Calculated properties

Q: What does r2SCAN meta-GGA give for Ba3Lu2O6 (barium lutetium oxide) [I4/mmm, #139]?
A: The net magnetic moment is 0.0 μB per atom.

Q: What does r2SCAN+rVV10 give for MgBeTe2 (magnesium beryllium telluride) [Pna21, #33]?
A: The volume is 27 Å³ per atom.

Q: What does r2SCAN meta-GGA give for Y2Co9Si (yttrium cobalt silicide) [Immm, #71]?
A: The formation energy is -0.2 eV per atom.

Task: estimate the r2SCAN meta-GGA result for Ca(O2)2 [I4/mmm, #139].
Answer: density 2.68 g/cm³, energy above competing phases 138 meV/atom, cohesive energy 3.84 eV/atom and states at Fermi level 0.22 per eV per atom

Q: What does HSE06 hybrid DFT give for TlSrBr2Cl [Cmcm, #63]?
A: The calculated least direct gap is 4.90 eV.

Q: What does r2SCAN meta-GGA give for intermetallic Pd3Pt5Au4 [Pmmm, #47]?
A: The formation energy is 0.0 eV per atom.

Q: What does r2SCAN meta-GGA give for SrSnF6 (strontium tin fluoride) [R-3, #148]?
A: The mean electron effective mass is 0.65 electron masses.

Task: estimate the r2SCAN meta-GGA result for ScCo8Ru8InAl14 [P-4m2].
Answer: density 7.35 g/cm³, energy above competing phases 27 meV/atom, cohesive energy 5.11 eV/atom and states at Fermi level 0.30 per eV per atom

Task: estimate the r2SCAN+rVV10 result for KSc3O5 [P21/m].
Answer: calculated least direct gap 3.80 eV

Q: What does r2SCAN meta-GGA give for intermetallic BaIr2Zn3 [P6/mmm, #191]?
A: The density is 10.45 g/cm³, the cohesive energy is 3.67 eV/atom and the states at Fermi level is 0.32 per eV per atom.

Task: estimate the r2SCAN meta-GGA result for CrB (chromium boride) [Cmcm, #63].
Answer: calculated band gap 0.0 eV
As measured, it has a band gap of 0 eV (orthorhombic, Bf type, metallic, no gap).

Q: What does r2SCAN meta-GGA give for the (211) surface plane of intermetallic TiPt8 [I4/mmm, #139]?
A: The work function is 5.0 eV.

Task: estimate the r2SCAN meta-GGA result for Fe3CoAs8 (iron cobalt arsenide) [P2/m, #10].
Answer: formation energy -0.2 eV per atom

Q: What does r2SCAN meta-GGA give for HgZn3Se2S2 [C2, #5]?
A: The formation energy is -0.7 eV per atom.

Q: What does r2SCAN meta-GGA give for Hf2Zr7N10 (hafnium zirconium nitride) [R-3m, #166]?
A: The density is 8.11 g/cm³, the energy above competing phases is 131 meV/atom, the cohesive energy is 7.07 eV/atom and the states at Fermi level is 0.21 per eV per atom.

Task: estimate the r2SCAN+U result for 2H-CuAlO2 [P63/mmc].
Answer: formation energy -2.4 eV per atom

Q: What does r2SCAN meta-GGA give for intermetallic Y4CuZn3 [Im-3m, #229]?
A: The formation energy is -0.3 eV per atom.

Task: estimate the r2SCAN meta-GGA result for Cr3Te4 (chromium telluride) [I-43m, #217].
Answer: bulk modulus 46 GPa
When Cr3Te4 (C2/m) is measured, the bulk modulus is 43 GPa (powder, synchrotron XRD in diamond anvil cell to 30 GPa).

Q: What does HSE06 hybrid DFT give for La7Mn7TaO24 (lanthanum manganese tantalum oxide) [R3, #146]?
A: The calculated band gap is 1.1 eV.

Q: What does r2SCAN+rVV10 give for Be3AlPON4 [P21, #4]?
A: The bulk modulus is 225 GPa.

Task: estimate the r2SCAN+rVV10 result for In4SnTe4 (indium tin telluride) [I-43m, #217].
Answer: formation energy -0.3 eV per atom

Q: What does GW (G₀W₀@r2SCAN) give for Cs3RbTlAl3S8 [Cc, #9] (start: r²SCAN)?
A: The calculated band gap is 3.4 eV.

Q: What does r2SCAN+rVV10 give for LaC9 [C2/m]?
A: The formation energy is -0.1 eV per atom.

Task: estimate the r2SCAN meta-GGA result for SrSc2O4 (strontium scandium oxide) [Fd-3m, #227].
Answer: volume 14 Å³ per atom